Computed values

## RaBa2Sb2 (space group Pnma)
r2SCAN+rVV10 results
volume: 44.7 Å³ per atom

## BaMgGe (space group P4/nmm, tetragonal)
r2SCAN+rVV10 results
volume: 28.3 Å³ per atom
measured: volume = 28.42 Å³/atom (diffraction)